DFT results

| compound | space group | system | functional | remark | result | observed |
|---|---|---|---|---|---|---|
| AlAuTiZn | P2/m, #10 | - | vdW-DF-cx | - | computed band-gap energy 0.0 eV | - |
| Al3C3Er | P6_3/mmc, #194 | - | GGA-PBEsol | - | mean density of states in a window of roughly ±0.4 eV centred on E_F 0.632 states/eV per atom; spin polarization near the Fermi level -89.53 %; largest on-site spin moment 2.752 μB | - |
| Ag2BiCa4S8Sb | C2/m, #12 | - | r²SCAN | doubtful | m_e* 0.34 mₑ | - |
| TaNbFe2B2 | Amm2 | Ga substituting for B (site 1 of 2), 1 in 10 | GGA-PBEsol | - | mean density of states in a window of roughly ±0.4 eV centred on E_F 0.442 states/eV per atom; spin polarization near the Fermi level -12.17 %; net spin magnetization integrated over the cell 19.34 μB; largest on-site spin moment 2.254 μB | - |
| CuGaMn (11-20) surface | P-6m2, #187 | 8.1 Å film | BEEF-vdW | - | WF 4.7 eV | - |
| zincblende cadmium selenide | F-43m, #216 | - | r²SCAN | - | m_e* 0.09 mₑ | CdSe (F-43m): electron mass = 0.119 m_e (film, doped, 10.5 nm, 4.2 K, cyclotron resonance) |
| α-strontium uranate (11-20) surface | - | 3.9 Å film | GGA-PBEsol | - | computed band-gap energy 2.2 eV | - |
| C2HfN2Ti7 | Pmm2, #25 | - | r2SCAN-L | - | mean density of states in a window of roughly ±0.4 eV centred on E_F 0.571 states/eV per atom | - |
| PbTe2Zn | R3m, #160 | 2D form, 3 layers | rVV10 | doubtful | ionisation energy 5.3 eV | - |
| ilmenite nickel titanate | - | - | mTASK | - | largest on-site spin moment 1.723 μB | ordered moment = 2.25 μB (ilmenite, for Ni) |
| AgCu9 (101) surface | P4/mmm, #123 | 7.7 Å film | GGA-PBEsol | - | computed band-gap energy 0.0 eV | - |
| GaI2 | C2 | (100) surface, 12.4 Å film | rMS-RPBEl | doubtful: it includes the strain energy of another functional's geometry | specific surface energy 0.0 J m-2 | - |